Computed values

Compound	Space group	Case	Method	Theoretical minimum direct band gap [eV]	observed
In₂MoO₆	P4₂/mnm, #136	-	HSE06	2.229	-
ordered Mg₀.₅Zn₀.₅O	P3m1, #156	+3% (0001) biaxial strain, out-of-plane dimension fixed	PBE	1.366	Mg0.5Zn0.5O (alloy, P63mc): band gap = 4.5 eV (film)
β-GaSe	P63/mmc	+0.8% biaxial strain in the (0001) plane	PBEsol	0.579	unstrained GaSe (P63/mmc): smallest direct gap = 1.97 eV (powder, diffuse reflectance)
silica	Ima2, #46	-	PBE0@PBE	8.435	SiO2 (P42/mnm): optical gap = 8.75 eV (single crystal, 290 K, optical absorption threshold)
InGaAsP	Pmn21	-	PBE+D3(BJ)	0.537	-
Sr₂HfSnO₆	P4/mmm, #123	under an applied pressure of 2 GPa	HSE06@PBE	5.005	-
ordered Ga₀.₅Al₀.₅N	P3m1, #156	+0.75% (0001) biaxial strain	PBEsol	2.587	-
titanium orthosilicate	Cmmm, #65	-	GW (G₀W₀@PBEsol)	2.892	-